formula, space group, system, method, result, measured
PbLa2SnO6, "R3, rhombohedral", -, HISS+SOC, calculated Eg^dir 4.218 eV, -
ordered Ga0.25Al0.75Sb, "P3m1, trigonal", -, DFT (r2SCAN), calculated Eg^dir 0.816 eV, -
Li6OTe2, "Fm-3m, cubic", -, evGW0@PBEsol, calculated Eg^dir 2.353 eV, -
SrH2GeO2BrCl, "Cm, monoclinic", -, GW (G₀W₀@PBEsol), calculated Eg^dir 4.408 eV, -
lithia, "Pnma, orthorhombic", -, LC-ωPBE, calculated Eg^dir 13.23 eV, -
silver tantalate, "C2/m, monoclinic", (010) in-plane biaxial strain of +0.8%, HISS, calculated Eg^dir 3.962 eV, -
CaMg2Sb2, P-3m1, +3% biaxial strain in the (0001) plane, GW (G₀W₀@PBE), calculated Eg^dir 1.379 eV, -
ordered Ge0.75Si0.25, "P3m1, trigonal", -, GW (G₀W₀@HSE06), calculated Eg^dir 0.972 eV, -
Mg5ZnO6, P4/mmm, at 6 GPa, r2SCAN0, calculated Eg^dir 7.101 eV, -
carbon dioxide, "R-3m, rhombohedral", P = 3 GPa, GW (G₀W₀@r2SCAN), calculated Eg^dir 11.94 eV, -
3R-molybdenum diselenide, -, (0001) in-plane biaxial strain of +2.4%, HSE06+D3(BJ), calculated Eg^dir 1.638 eV, "unstrained MoSe2 (P63/mmc): smallest direct gap 1.47 eV (single crystal, optical absorption)"
Cs2Cd2SSe2, "C2/m, monoclinic", -, RS-DDH, calculated Eg^dir 2.875 eV, -
ordered Ba0.5Sr0.5HfO3, "R3, rhombohedral", P = 5 GPa, hybrid DFT (HSE06), calculated Eg^dir 6.226 eV, -
HgZn7S4Se4, P3m1, -, DFT (r2SCAN), calculated Eg^dir 0.778 eV, -
ordered Mg0.4Hg0.2Zn0.4Te, "R3m, rhombohedral", -, WC, calculated Eg^dir 0.507 eV, -
ordered In0.2Al0.8As0.4P0.6, "R3m, rhombohedral", -, TASK, calculated Eg^dir 3.229 eV, -
AlSiCN, P3m1, -1.2% biaxial strain in the (0001) plane, WC, calculated Eg^dir 4.202 eV, -
GeH, R-3m, -, CAM-B3LYP, calculated Eg^dir 4.173 eV, -
InAlWO6, "P-31c, trigonal", +3% biaxial (0001) strain at constant perpendicular cell length, hybrid DFT (HSE06), calculated Eg^dir 3.987 eV, -
ordered Cd0.2Zn0.8O, "R3m, rhombohedral", +3% biaxial (0001) strain at constant perpendicular cell length, r2SCAN-L, calculated Eg^dir 0.390 eV, -
Ag2InGaSe2Te2, C2, +2% biaxial strain in the (001) plane, hybrid DFT (HSE06), calculated Eg^dir 1.020 eV; strain-induced change in total energy 5.401 meV atom⁻¹; direction-averaged in-plane stress σip (positive for tension) 1.448 GPa, -
strontium carbonate, "R3m, rhombohedral", under uniaxial strain of +1.5% in the [0001] direction, PBE0-1/3, calculated Eg^dir 7.994 eV; strain-induced change in total energy 0.191 meV atom⁻¹; uniaxial stress σ (positive in tension) 0.683 GPa, -
zinc tin arsenide, "I-42d, tetragonal", using the ZnSnP2 cell parameters, hybrid DFT (HSE06), calculated Eg^dir 1.291 eV, unstrained ZnSnAs2 (I-42d): band gap 0.7 eV
wurtzite beryllia, -, -, hybrid DFT (HSE06), calculated Eg^dir 9.575 eV, band gap 10.6 eV